First-principles data

Crystal  Symmetry  System  Method  Remark  Volume [Å³/atom]  experiment
trigonal InSn2Cu7Ag2  P3m1  -  SevenNet-l3i5 (machine-learned potential)  -  15.6  -
orthorhombic MoW2O9  Cmmm  (001) biaxial strain, ε = -3%  DFT-PBEsol  -  14.2  -
chalcopyrite MgSiP2  I-42d  uniaxial strain ε = +0.8% along [001]  SCAN  -  20.7  unstrained MgSiP2 (I-42d): volume 20.65 Å³/atom (diffraction)
PbRu2SnO6  P4/mmm  -  DFT-PBE  -  12.5  -
monoclinic TiGa2O5  C2/c  uniaxial strain ε = +1.6% along [010]  optB88-vdW  -  10.6  -
orthorhombic ordered Sn0.125Ge0.125Si0.75  Amm2  uniaxial strain ε = +1.6% along [010]  GFN1-xTB (tight binding)  -  23.5  -
tetragonal Fe2LuB2  I4/mmm  -  PET-OMat-S (machine-learned potential)  -  11.1  -
orthorhombic PtCoW2  Pmm2  -  DFT (LDA)  -  13.7  -
tetragonal Ta5Ge3  I4/mcm  -  PET-OMat-S (machine-learned potential)  -  16.8  -
tetragonal ZrO2  P42/nmc  -  revPBE  -  11.8  volume 11.16 Å³/atom (diffraction)
orthorhombic NiPtFeMn  Pmmm  (100) biaxial strain, ε = +1%  MACE-MPA-0 (machine-learned potential)  not the ground state  13.2  -
orthorhombic IF3  Cmc21  -  PET-OMat-S+D3(BJ) (machine-learned potential)  -  18.3  -
trigonal MoV2TaCN3  P3m1  (0001) biaxial strain, ε = -1.2%  MACE-MPA-0 (machine-learned potential)  -  9.7  -
zinc blende Si0.5Ge0.5  -  4 GPa  PET-OMat-S (machine-learned potential)  -  20.9  -
rock salt CsF  Fm-3m  (001) biaxial strain, ε = +4.5%  PET-MAD-S 1.6 (machine-learned potential)  -  29.2  unstrained CsF (Fm-3m): volume 27.11 Å³/atom (diffraction)
Mn2IrPd  C2/m  -  SevenNet-0 (machine-learned potential)  doubtful: it relaxed to a cell whose proportions differ from the given one's by over 8%  13.4  -